First-principles data

M06-SX gives Ca2MgCrO6 (calcium magnesium chromium oxide) [I4/m] a theoretical band gap of 1.97 eV. HSE06 predicts that the Mo-Rh compound Mo3Rh [P63/mmc] has a theoretical band gap of 0.00 eV. In the lab, MgNb2O6 (Pbcn) shows an optical gap of 4.2 eV (single crystal, 15 K, optical absorption edge). DD-RSH-CAM gives MgNb2O6 (magnesium niobate) [C2/m] a theoretical band gap of 6.90 eV. HSE06 predicts that Rb2ZrCl2I4 [C2/m] (+1% biaxial strain in the (001) plane) has a theoretical band gap of 2.96 eV. HISS+SOC gives K2AgNbO4 (potassium silver niobium oxide) [I-4] (on the lattice of K2NaNbO4) a theoretical band gap of 4.44 eV. evGW@r2SCAN predicts that Ag2ZnO4 (silver zinc oxide) [I41/a] has a theoretical band gap of 2.22 eV. GAM predicts that Ta4AsP7 [P1] has a theoretical band gap of 0.00 eV. r²SCAN gives AgAlGeSe2S2 [C2] a theoretical band gap of 2.07 eV. HSE03 gives CaMgPH [R-3m] (+1% biaxial strain in the (11-20) plane) a theoretical band gap of 1.89 eV. HSE06 predicts that Zn2Cd2SSe2Te [Cm] has a theoretical band gap of 1.39 eV. HSE06 gives NaBaSF [P4/nmm] a theoretical band gap of 4.36 eV. Experimentally, AlAs (F-43m) has a band gap of 2.16 eV. HSE06 gives NiAs-type AlAs [P63/mmc] a theoretical band gap of 0.00 eV.